Calculated properties

[DFT-PBEsol] In2PBi in R3m, (11-20)-oriented surface, t_film = 4.4 Å: electron affinity = 3.55 eV
[r2SCAN+rVV10] GeBi2Te4 in R-3m, ultrathin sheet, thickness of 2 layers: calculated band gap = 0.85 eV; vs lab value: bulk GeBi2Te4 (R-3m): band gap = 0.2 eV